Computed values

C5H10N10O2 (space group P-1), at 0.5 GPa by rVV10 (remark: doubtful: the cell isn't fully relaxed) → average electron effective mass 5.82 m_0
Ti4AlCN2 (space group P-6m2) by PBEsol → computed bandgap energy 0.00 eV
C26H28N4O2 (space group P2_1/c) by GW (G0W0@PBE) → computed bandgap energy 3.33 eV
NbW3Se6Te2 (space group P-6m2), +1.6% uniaxial strain along [1-100], other dimensions held by HSE06+D3(BJ) → computed bandgap energy 0.00 eV
Mg3Nb6O11 (magnesium niobium oxide) (space group P-3m1), (0001) plane strained biaxially by -1.5% by r2SCAN → average volume per atom 11.6 Å³/atom [experimental value: unstrained Mg3Nb6O11 (P-3m1): volume 11.80 Å³/atom (diffraction)]
Mn2Fe5Pt (space group P4mm) by PET-OMat-S (machine-learned potential) → arithmetic mean of the Voigt and Reuss shear moduli 64.69 GPa, Hill Young's modulus E_H 163.9 GPa, stiffness matrix element C11 174.4 GPa, stiffness matrix element C12 81.00 GPa, stiffness matrix element C13 99.37 GPa, stiffness matrix element C33 148.1 GPa
Ir2Sb5O12 (space group C2/m) by r2SCAN (remark: doubtful: it includes the strain energy of another functional's geometry) → heat of formation -1.13 eV per atom
TiSiO4 (space group F-43m) by rigid-ion Morse (force field) → arithmetic mean of the Voigt and Reuss shear moduli 34.39 GPa, Hill Young's modulus E_H 93.32 GPa, stiffness matrix element C11 132.7 GPa, stiffness matrix element C12 96.51 GPa, stiffness matrix element C44 52.79 GPa, Poisson's ratio (Voigt–Reuss–Hill average) 0.357
InAl3P2SbAs (space group Cm), +1% biaxial strain in the (100) plane by r2SCAN → average electron effective mass 0.17 m_0
Ti5Ag3 intermetallic (space group P4/mmm) by PBEsol → lowest Γ-point phonon frequency excluding acoustic modes (imaginary reported as negative) 62.69 cm-1
CoPtNi2Si4 (cobalt platinum nickel silicide) (space group Pm), uniaxial [100] strain of +2% by r2SCAN → near-Fermi-level density of states (DOS, window half-width ≈ 0.2 eV) 0.252 states/eV per atom, axial stress under uniaxial loading (tensile positive) 3.177 GPa
HfZr2Ni4Ge4 (hafnium zirconium nickel germanide) (space group Immm) by BEEF-vdW (remark: doubtful: it includes the strain energy of another functional's geometry) → heat of formation -0.66 eV per atom
Mn2C (manganese carbide) (space group I4/mcm) by mTASK → net magnetic moment μ 1.97 μ_B/atom
LaLuV2O8 (space group I-4m2), -2.4% biaxial strain in the (100) plane, other dimensions held by HSE06 → computed bandgap energy 4.47 eV
Fe4Ti3Si (iron titanium silicide) (space group Im-3m), P = 15 GPa by r2SCAN → near-Fermi-level density of states (DOS, window half-width ≈ 0.2 eV) 0.105 states/eV per atom
SrBiFeSnO6 (space group R3) by PET-OMat-S (machine-learned potential) (remark: not the ground state) → arithmetic mean of the Voigt and Reuss shear moduli 61.65 GPa, Hill Young's modulus E_H 158.8 GPa, stiffness matrix element C11 229.8 GPa, stiffness matrix element C12 111.5 GPa, stiffness matrix element C13 68.33 GPa, stiffness matrix element C33 183.3 GPa